Computed values

Task: estimate the DFT (r2SCAN) result for SiGe5N8 (R-3m).
Answer: calculated band gap 2.69 eV

Task: estimate the HSEsol result for Sr2RuSnO6 (I4/m, tetragonal).
Answer: magnetic moment 0.20 μB/atom

Q: What does DFT-PBE give for ZrMoTe4 (P-6m2)?
A: The density of states within about 0.2 eV of the Fermi level is 0.338 states/eV per atom.

Task: estimate the DFT-PBE result for NaMnAs (P4/nmm, tetragonal).
Answer: largest spin moment on one atom 3.429 μB
When NaMnAs (P4/nmm) is measured, the ordered moment is 4 μB (tetragonal Cu2Sb-type, powder, for Mn, neutron diffraction).